When Ag3In (P-6m2) is calculated with DFT-PBEsol, the V/N is 18.3 Å³ per atom. Experimentally, Ag3In (Pm-3m) has a volume of 17.79 Å³/atom (diffraction).